Calculated properties

1. AuSn (P6/mmm, No. 191): DFT-r2SCAN (remark: without LO-TO splitting) maximum zone-center phonon frequency (no LO-TO splitting) 139 cm⁻¹
2. BeCd2O3 (Imm2), -0.8% biaxial strain in the (001) plane: MACE-MPA-0+D3(BJ) (machine-learned potential) (remark: without LO-TO splitting) maximum zone-center phonon frequency (no LO-TO splitting) 731 cm⁻¹
3. Ti2TaMo3 (Cmm2, No. 35): DFT-PBEsol (remark: without LO-TO splitting) maximum zone-center phonon frequency (no LO-TO splitting) 244 cm⁻¹
4. B19 WIr, +1.6% biaxial (001) strain at constant perpendicular cell length: DFT-r2SCAN (remark: without LO-TO splitting) maximum zone-center phonon frequency (no LO-TO splitting) 175 cm⁻¹
5. ZrPtGe (P6_3mc, No. 186): PET-OMat-S (machine-learned potential) (remark: without LO-TO splitting) maximum zone-center phonon frequency (no LO-TO splitting) 212 cm⁻¹
6. NaCuC2 (P4/mmm, No. 123): r2SCAN+D4 (remark: without LO-TO splitting) maximum zone-center phonon frequency (no LO-TO splitting) 2004 cm⁻¹
7. Hg2Zn3Se4Te (R3m, No. 160), +1% (0001) biaxial strain: BEEF-vdW (remark: without LO-TO splitting) maximum zone-center phonon frequency (no LO-TO splitting) 208 cm⁻¹
8. Mg6AgSn (P4/mmm, No. 123): DFT-HSE06 (remark: without LO-TO splitting) maximum zone-center phonon frequency (no LO-TO splitting) 264 cm⁻¹
9. In3Al2As5 (R3m, No. 160), uniaxial [0001] strain of +4.5%, laterally clamped: DFT-r2SCAN (remark: without LO-TO splitting) maximum zone-center phonon frequency (no LO-TO splitting) 340 cm⁻¹
10. GeSi7 (Cm, No. 8), -2.4% (001) biaxial strain: DFT (LDA) (remark: without LO-TO splitting) maximum zone-center phonon frequency (no LO-TO splitting) 533 cm⁻¹
11. SO2 (sulfurous anhydride) (P2_12_12_1, No. 19): HSE06+D3(BJ) (remark: without LO-TO splitting) maximum zone-center phonon frequency (no LO-TO splitting) 1391 cm⁻¹; vs experimental value: SO2 (Aea2): highest zone-centre phonon = 1322 cm⁻¹ (infrared absorption)
12. ZrTi3S8 (R-3m, No. 166), pressure: 6 GPa: DFT (LDA) (remark: without LO-TO splitting) maximum zone-center phonon frequency (no LO-TO splitting) 403 cm⁻¹
13. antifluorite dicalcium stannide: DFT-PBEsol (remark: without LO-TO splitting) maximum zone-center phonon frequency (no LO-TO splitting) 174 cm⁻¹
14. Li2TiN2 (P-3m1), -1.2% uniaxial strain along [1-100]: DFT-PBEsol (remark: without LO-TO splitting) maximum zone-center phonon frequency (no LO-TO splitting) 694 cm⁻¹
15. Y2C electride (R-3m), +0.8% biaxial strain in the (0001) plane: BEEF-vdW (remark: without LO-TO splitting) maximum zone-center phonon frequency (no LO-TO splitting) 370 cm⁻¹
16. Ca2RhCuGa (Imm2, No. 44): DFT-HSE06 (remark: without LO-TO splitting) maximum zone-center phonon frequency (no LO-TO splitting) 232 cm⁻¹
17. HfSeTe (P3m1, No. 156), pressure: 3 GPa: rVV10 (remark: without LO-TO splitting) maximum zone-center phonon frequency (no LO-TO splitting) 213 cm⁻¹
18. HfGeSe (P4/nmm, No. 129): PET-OMAD-S (machine-learned potential) (remark: without LO-TO splitting) maximum zone-center phonon frequency (no LO-TO splitting) 212 cm⁻¹
19. MgMnCo2 (P4/mmm, No. 123): DFT-r2SCAN (remark: without LO-TO splitting) maximum zone-center phonon frequency (no LO-TO splitting) 293 cm⁻¹
20. Al5PAs3Sb (R3m, No. 160): PET-OMat-S+D3(BJ) (machine-learned potential) (remark: without LO-TO splitting) maximum zone-center phonon frequency (no LO-TO splitting) 440 cm⁻¹
21. wurtzite MgSe (P63mc), +1.2% biaxial strain in the (10-10) plane: DFT-r2SCAN (remark: without LO-TO splitting) maximum zone-center phonon frequency (no LO-TO splitting) 297 cm⁻¹
22. InGaAl3P5 (R3m): DFT-PBEsol (remark: without LO-TO splitting) maximum zone-center phonon frequency (no LO-TO splitting) 460 cm⁻¹
23. SrHf2Pt2 (I4/mmm, No. 139): PET-OMat-S (machine-learned potential) (remark: without LO-TO splitting) maximum zone-center phonon frequency (no LO-TO splitting) 168 cm⁻¹
24. HgZn3Se4 (R3m, No. 160): DFT-r2SCAN (remark: without LO-TO splitting) maximum zone-center phonon frequency (no LO-TO splitting) 233 cm⁻¹
25. La2Al2Te (R-3m, No. 166): DFT-PBEsol (remark: without LO-TO splitting) maximum zone-center phonon frequency (no LO-TO splitting) 385 cm⁻¹
26. MgHf3O4 (Pm-3m, No. 221), using the MgHf3N4 cell parameters: DFT-r2SCAN (remark: without LO-TO splitting) maximum zone-center phonon frequency (no LO-TO splitting) 407 cm⁻¹
27. Sr2Y2AgAuSe6 (Amm2): DFT-PBEsol (remark: without LO-TO splitting) maximum zone-center phonon frequency (no LO-TO splitting) 191 cm⁻¹
28. PbC2O4 (lead(II) oxalate) (C2/c, No. 15): rVV10 (remark: without LO-TO splitting) maximum zone-center phonon frequency (no LO-TO splitting) 1524 cm⁻¹
29. Pt3Cu2 (R-3m, No. 166), pressure: 8 GPa: PET-OMat-S (machine-learned potential) (remark: without LO-TO splitting) maximum zone-center phonon frequency (no LO-TO splitting) 256 cm⁻¹
30. VNb (Fd-3m, No. 227), using the TaNb cell parameters: BEEF-vdW (remark: doubtful; without LO-TO splitting) maximum zone-center phonon frequency (no LO-TO splitting) 182 cm⁻¹
31. FrTl2NbS4 (I-42m, No. 121), -0.8% [110] uniaxial strain: DFT-r2SCAN (remark: without LO-TO splitting) maximum zone-center phonon frequency (no LO-TO splitting) 418 cm⁻¹
32. Mg2Zn4Se4STe (P1): DFT-r2SCAN (remark: without LO-TO splitting) maximum zone-center phonon frequency (no LO-TO splitting) 337 cm⁻¹